First-principles data

Compound; Space group; Case; measured; Functional; Remark; Result
SnPbAs2; R3m; same cell size and shape as SnSbAs2; -; r2SCAN+rVV10; -; "density of states within about 0.2 eV of the Fermi level 0.415 states/eV per atom; mean Fermi velocity 7.573 10⁵ m/s"
SnS; Pm-3m; -; SnS (orthorhombic, Pnma): formation enthalpy -101 kJ/mol; optPBE-vdW; -; formation energy -0.29 eV/atom
LaYSi2O7; C2/m; C2-type order, 67% pairs of dissimilar atoms; -; HSE06; -; volume 13.7 Å³/atom
Ca2IrAlO6; C2/m; -; -; TPSS; doubtful: it includes the strain energy of another functional's geometry; formation energy -2.28 eV/atom
Cu2CdSnSe4; Pmm2; -; Cu2CdSnSe4 (I-42m): volume 24.26 Å³/atom (diffraction); PBEsol; -; volume 24.2 Å³/atom
BaCuSn2; Cmcm; -; -; PET-OMat-S (machine-learned potential); -; volume 28.0 Å³/atom
Sn2Ge3Se2Te3; Imm2; uniaxial strain ∥ [001]: +1.5%; -; r²SCAN; doubtful: the gap is so narrow that the bands may be crossed or inverted; theoretical band gap 0.08 eV
Ca3RhCu; P21/m; -; -; MACE-MPA-0 (machine-learned potential); -; volume 25.3 Å³/atom
ScTiNi; Pnma; -; -; SevenNet-l3i5 (machine-learned potential); "doubtful: it relaxed to a cell whose proportions differ from the given one's by over 8%; without LO-TO splitting"; highest zone-center phonon 259 cm-1
TiAlO3; Pnma; -; -; vdW-DF2; -; magnetic moment 0.20 μB/atom
Sc3AsSeS; Imm2; -; -; PBEsol; without LO-TO splitting; highest zone-center phonon 314 cm-1
Ta10Nb3; P-1; at 3 GPa; -; r²SCAN; -; density of states within about 0.4 eV of the Fermi level 1.261 states/eV per atom
TiRuPd2Si5; P3m1; -; -; PET-OMat-S (machine-learned potential); -; lowest optical phonon at the zone centre (negative if imaginary) 65.46 cm⁻¹
Ti2CrIr2CuGa2; P-4m2; uniaxial [100] strain of +1.5%, laterally clamped; -; PBEsol; -; "mean distance to the nearest neighbour 2.594 Å; shortest distance from Cu to its first shell of neighbours 2.593 Å; longest distance from Cu to its first shell of neighbours 2.645 Å"
ScAgGa; P-6m2; -; -; HSE06; -; "density of states within about 0.2 eV of the Fermi level 0.409 states/eV per atom; mean Fermi velocity 7.728 10⁵ m/s"
TiNb2Si2; P4/mbm; -2.25% biaxial strain in the (001) plane; -; HSE06; -; theoretical band gap 0.00 eV